tetragonal Gd2Pd4InSn (space group P4/mmm, #123) by PBE => calculated density 10.07 g/cm^3, E_hull (compound itself excluded from the hull) 25 meV/atom, cohesive energy of the solid 4.26 eV per atom, electronic DOS g(E_F) 0.56 per eV per atom
cubic SnF3 (space group Fm-3m, #225) by PBE => total magnetic moment per atom 0.00 μ_B/atom
Li3MgNi2O6 (space group C2/m) by r2SCAN+U => formation energy from the elements -1.77 eV per atom
antifluorite potassium sulphide by r2SCAN => V/N 33.9 Å³/atom; vs measured: volume 33.65 Å³/atom (diffraction)
rhombohedral La9Cu2S8 (space group R-3m, #166) by r2SCAN => V/N 24.9 Å³/atom
tetragonal zinc dichromate (ZnCr2O7) (space group I-4, #82) by r2SCAN+U => calculated density 1.79 g/cm^3, E_hull (compound itself excluded from the hull) 93 meV/atom
hexagonal Sc3Zr2Sb3 (space group P63/mcm, #193) by PBE => total magnetic moment per atom 0.00 μ_B/atom
rhombohedral LiBeAs (space group R-3m, #166) by r2SCAN => total magnetic moment per atom 0.00 μ_B/atom
monoclinic Na11Mn8(PO4)P8 (space group P2, #3) by r2SCAN => calculated density 2.96 g/cm^3, E_hull (compound itself excluded from the hull) 43 meV/atom, cohesive energy of the solid 3.57 eV per atom
hexagonal CrPt (space group P63/mmc, #194), kelvin: 600 by PBEsol+DMFT at 600 K => magnetic-ion character at the poorer band edge in DMFT, set to 0 if gapless or if a wide band determines the gap 0.0 %
monoclinic FeTaSe3 (space group C2/m, #12) by r2SCAN+rVV10 => calculated density 6.99 g/cm^3, E_hull (compound itself excluded from the hull) 19 meV/atom, cohesive energy of the solid 4.97 eV per atom, electronic DOS g(E_F) 0.11 per eV per atom
defect chalcopyrite HgGa2S4 (space group I-4) by an optimally tuned hybrid (PBE-based, with a spin-orbit correction) => calculated energy difference ΔE_g between the smallest direct and fundamental band gaps using the optimally tuned (OT) hybrid 0.00 eV
orthorhombic TlBaBiSnTe5 (space group Cmc21, #36) by r2SCAN+rVV10 => rigidity modulus 14.5 GPa, Young's modulus of elasticity 37 GPa
orthorhombic K2RuS2 (space group Immm, #71) by r2SCAN+rVV10 => largest site-resolved magnetic moment 1.29 μ_B, net magnetization 0.00 T, energy of the lowest non-ferromagnetic order relative to the ferromagnetic state -104.8 meV per magnetic atom
tetragonal LaRuSi (space group P4/nmm, #129) by PBE => calculated density 6.85 g/cm^3, E_hull (compound itself excluded from the hull) -42 meV/atom, cohesive energy of the solid 5.97 eV per atom, electronic DOS g(E_F) 0.76 per eV per atom
monoclinic RbY2CuS6 (space group C2/m, #12) by HSE06 => calculated smallest direct gap 1.59 eV
monoclinic ordered Hg0.5Cd0.5O (space group C2/m, #12) by r2SCAN+rVV10 => formation energy from the elements -0.89 eV per atom
CaF2 (space group I4/mmm) by PBE => total magnetic moment per atom 0.00 μ_B/atom
hexagonal TlZnVO4 (space group P63, #173) by r2SCAN => lowest Γ-point optical vibrational wavenumber -10 cm-1, highest Γ-point phonon frequency without LO–TO splitting 945 cm-1
orthorhombic ZnMn2(BO3)2 (space group P21212, #18) by r2SCAN => E(lowest non-altermagnetic order) − E(lowest altermagnetic order) 0.7 meV per magnetic atom, mean altermagnetic band splitting 0.058 eV, maximum altermagnetic splitting ΔE_max 0.29 eV
cubic KTO by r2SCAN+rVV10 => V/N 12.6 Å³/atom; vs measured: volume 12.69 Å³/atom (298 K, diffraction)
monoclinic Sr8Fe2As2Se7 (space group C2/m, #12) by r2SCAN+rVV10 => calculated density 4.76 g/cm^3, E_hull (compound itself excluded from the hull) 49 meV/atom, cohesive energy of the solid 4.53 eV per atom, electronic DOS g(E_F) 0.13 per eV per atom
cubic Sc3BePb (space group Pm-3m, #221) by r2SCAN => B_0 61 GPa
orthorhombic KCrF4 (space group Cmc21, #36) by PBE => calculated density 3.01 g/cm^3, E_hull (compound itself excluded from the hull) -18 meV/atom, cohesive energy of the solid 4.37 eV per atom